Calculated properties

Nb1 Rh2 [P63/mmc] was studied in GGA-PBEsol, where its calculated E_gap equals 0.00 eV. Within GGA-PBEsol, TiVAs [P4/nmm] is found to have an electrical resistivity at 300 K of 43.4 μΩ cm. Within HSE03, orthorhombic CuGeO3 (-1% (001) biaxial strain) (remark: not the ground state) is found to have a calculated E_gap of 3.09 eV. In experiments on unstrained CuGeO3 (Pmma), the optical gap is 3.5 eV (roughly, at an unstated temperature, from the absorption edge). Within DFT-LDA, Hf1 S4 Zr1 [P-3m1] (+1.5% (0001) biaxial strain) is found to have an E_strain of 4.529 meV/atom and a half-trace of the in-plane stress tensor (compression negative) of 2.467 GPa. Within optB88-vdW, rock salt LaN [Fm-3m] is found to have an E − EWZ of -51.40 meV/atom. Within r2SCAN meta-GGA, Sc2Pt2Ni2ZnIn [P-4m2] is found to have a mean atomic volume of 15.6 A^3/atom. Within HSE06 hybrid DFT, Al1 Mg1 O4 Sc1 [Imma] is found to have a calculated E_gap of 6.02 eV. Within HSE06 hybrid DFT, Hg1 Mg3 S2 Te2 [R3m] is found to have a calculated E_gap of 1.04 eV. Mn1 Rh1 [Pm-3m] (ε_biax = +2.4% in the (110) plane, all other strains zero) was studied in GGA-PBEsol (remark: without LO-TO splitting), where its ω_max(Γ) equals 217 cm^-1. Within sX-LDA, Cs2 F5 Ni1 [P4/mmm] (-1.2% axial strain in the [001] direction) is found to have a highest spin moment of any atom of 1.242 Bohr magnetons. Within DFT-LDA, Lu1 O2 Rb1 [P63/mmc] is found to have an average high-frequency dielectric constant of 3.908, a static refractive index n(0) averaged over directions of 1.977 and a birefringence (ne − no) of -0.101. Within rVV10, Co1 I1 Te1 [Pmmn] (+1.6% axial strain in the [100] direction) is found to have a mean density of states in a window of roughly ±0.2 eV centred on EF of 0.508 states/eV per atom, an E_strain of 2.200 meV/atom and a stress along the uniaxial loading direction (positive for tension) of 1.611 GPa. Within r2SCAN+SOC, C1 Sn1 Y1 Zr1 [P-3m1] is found to have a ΔEf of -0.78 eV atom⁻¹. Within GGA-PBEsol, Zr2AgCd [P4/mmm] (remark: without LO-TO splitting) is found to have an ω_max(Γ) of 175 cm^-1. K4 Sb2 Zn1 [R-3m] was studied in SCAN+rVV10, where its mean atomic volume equals 41.7 A^3/atom. Rb4 S1 Se1 [R-3m] was studied in PET-OMAD-S+D3(BJ) (machine-learned potential), where its mean atomic volume equals 37.5 A^3/atom. Bi1 O6 Sb1 Sr1 [P312] (+3% axial strain in the [11-20] direction) was studied in r2SCAN meta-GGA (remark: without LO-TO splitting), where its ω_max(Γ) equals 637 cm^-1. ZrNi2P2 [I4/mmm] (-0.5% biaxial strain in the (100) plane) was studied in CHGNet 0.3.0 (machine-learned potential), where its lowest optical-branch frequency at the BZ center (negative for an imaginary mode) equals 48.60 cm^-1. S1 Se4 Zn5 [I-4] was studied in PET-OMat-S (machine-learned potential), where its isotropic shear modulus μ (Hill approximation) equals 28.78 GPa, its E_Hill equals 74.12 GPa, its elastic stiffness c11 equals 90.02 GPa, its elastic stiffness c12 equals 38.53 GPa, its elastic stiffness c13 equals 46.10 GPa and its elastic stiffness c33 equals 82.25 GPa. C6 Mo1 Si4 V1 [P3m1] was studied in r2SCAN meta-GGA, where its calculated E_gap equals 0.00 eV. Mn2 V1 [I4/mmm] was studied in GGA-PBEsol, where its mean density of states in a window of roughly ±0.2 eV centred on EF equals 1.144 states/eV per atom and its ⟨vF⟩ equals 3.157 10⁵ m/s. Hf1 Pt1 Si1 [Imm2] was studied in r2SCAN meta-GGA, where its compression modulus equals 190 GPa. MgVO2 [C2/m] (-1% uniaxial strain along [100]) was studied in mBJ, where its highest spin moment of any atom equals 2.593 Bohr magnetons. MgFe2O3 [Immm] was studied in r2SCAN+rVV10 (remark: doubtful: the run may have ended in a false, metastable or unconverged electronic or spin state), where its calculated E_gap equals 0.00 eV.